Calculated properties

Ti$_{6}$Co$_{5}$Cu (#71) by r2SCAN => density of electronic states g(E) within roughly 0.4 eV on either side of the Fermi level 0.702 states/eV per atom, degree of spin polarisation around E$_{F}$ 45.34 %, largest atomic spin magnetic moment 1.316 Bohr magnetons
NaInMoF6 (P312) by optB86b-vdW => total magnetic moment per atom 0.22 μ_B/atom
CuAu-I-type PtMn, +3% biaxial strain in the (100) plane by PBEsol => unit-cell edge length c 3.808 Å, mass density 14.27 g/cm^3, mean nearest-neighbour (NN) spacing 2.704 Å, shortest Mn–neighbor distance in the first coordination shell 2.704 Å, longest Mn–neighbour distance in the first coordination sphere 2.824 Å, (100) out-of-plane strain -1.364 % [experimental value: unstrained PtMn (P4/mmm): c = 3.67 Å (powder)]
Cu$_{2}$ZnVS$_{4}$ (#82) by PET-OMat-S (machine-learned potential) => lowest q = 0 optical phonon frequency ν$_{opt}$ (minus sign if imaginary) 73.39 cm^-1
Cu$_{2}$Ag (#139) by EAM (force field) => bulk modulus B$_{0}$ 118 GPa
In$_{2}$PbZrO$_{6}$ (#146) by QSGW => strong optical absorption onset E$_{onset}$ at 10 μm⁻¹ 5.010 eV, optical reflectance for 589 nm light 12.50 %, refractive index n (λ = 589 nm) 2.094, imaginary refractive index (589 nm) 0.000, refractive index n (λ = 193 nm) 2.794, imaginary refractive index (193 nm) 0.759
Ta$_{3}$B$_{2}$ (#127) by LDA (VWN)+SOC => density of electronic states g(E) within roughly 0.2 eV on either side of the Fermi level 0.279 states/eV per atom
HfZrMo4O16 (C2), at 20 GPa by PBEsol => calculated band-gap energy 2.79 eV
Al5As3Se3 (Pmm2) by mBJ (remark: doubtful) => electron effective mass m* 0.38 m_0
Nb$_{2}$Fe$_{3}$Co (#194), at 12 GPa by PBEsol+DMFT => max. long-lived d moment (PM state) 0.495 Bohr magnetons, maximum short-time (τ = 0) d-shell moment 1.843 Bohr magnetons, mass enhancement factor 1.510
Mg$_{3}$Be$_{2}$Se$_{4}$Te (#44) by HISS+SOC => calculated band-gap energy 2.64 eV
In$_{2}$Al$_{4}$AsPSb$_{4}$ (#8), +2.25% shear strain between [001] and [010] by r2SCAN => mean nearest-neighbour (NN) spacing 2.603 Å, shortest Al–neighbor distance in the first coordination shell 2.514 Å, longest Al–neighbour distance in the first coordination sphere 2.679 Å
Sr2CuFeO3Se (P4/nmm) by PET-OMat-S (machine-learned potential) => bulk modulus B$_{0}$ 85 GPa
chromium disulfide (#122) by SevenNet-l3i5 (machine-learned potential) (remark: doubtful: it includes the strain energy of another functional's geometry) => relative energy (octahedral 1T polymorph taken as zero) 181.8 meV per atom
FeCuP$_{2}$O$_{6}$ (#146) by HSE06 (remark: doubtful: the cells may be in different spin or electronic states, so their differences needn't come from the stated change) => strong optical absorption onset E$_{onset}$ at 10 μm⁻¹ 1.621 eV, optical reflectance for 589 nm light 44.95 %, refractive index n (λ = 589 nm) 2.673, imaginary refractive index (589 nm) 2.436, refractive index n (λ = 193 nm) 1.390, imaginary refractive index (193 nm) 0.503
CClN (#129) by r²SCAN+rVV10 => average volume per atom 19.9 Å^3/atom [experimental value: CClN (Pmmn): volume 21.63 Å³/atom (diffraction)]
L12 TiPd$_{3}$ (#221) by SCAN => average volume per atom 14.6 Å^3/atom [experimental value: volume 13.94 Å³/atom (diffraction)]
Os$_{4}$Pd$_{5}$ (#139) by HSE06 => calculated band-gap energy 0.00 eV
chromium titanium aluminum carbide (#194) by AM05 => density of electronic states g(E) within roughly 0.4 eV on either side of the Fermi level 0.700 states/eV per atom, degree of spin polarisation around E$_{F}$ 11.76 %, largest atomic spin magnetic moment 0.647 Bohr magnetons
B-type yttria, at 20 GPa by DD-RSH-CAM => calculated band-gap energy 7.13 eV [experimental value: Y2O3 (cubic, Ia-3) at ambient pressure: band gap 5.6 eV]
FeV2TeS5 (Cm) by LDA => density of electronic states g(E) within roughly 0.2 eV on either side of the Fermi level 0.583 states/eV per atom, largest atomic spin magnetic moment 2.137 Bohr magnetons
silicon carbide (#156), +2% uniaxial strain along [1-100] by B1WC => calculated band-gap energy 2.55 eV [experimental value: unstrained SiC (6H, P63mc): band gap 2.9 eV]
Ca3SiO (Pnma), +1% biaxial strain in the (010) plane by PBEsol => average volume per atom 20.6 Å^3/atom [experimental value: unstrained Ca3SiO (Pnma): volume 20.98 Å³/atom (diffraction)]
CoAgAl$_{6}$ (#160) by PBEsol => mass density 4.471 g/cm^3, mean nearest-neighbour (NN) spacing 2.690 Å, cell length a 2.819 Å, unit-cell edge length c 53.22 Å, ⟨d⟩ from the Ag site to its 12 NNs 2.774 Å